## ReSbO6 [P21/m]
HSE06 results
calculated min. direct gap: 3.02 eV

## Ba2V2O7 (barium vanadium oxide) [P-1]
HSE06 results
calculated min. direct gap: 5.17 eV
calculated electronic band gap E_g with SOC included: 5.15 eV
experiment: band gap 3.09 eV (powder, UV-visible absorption edge)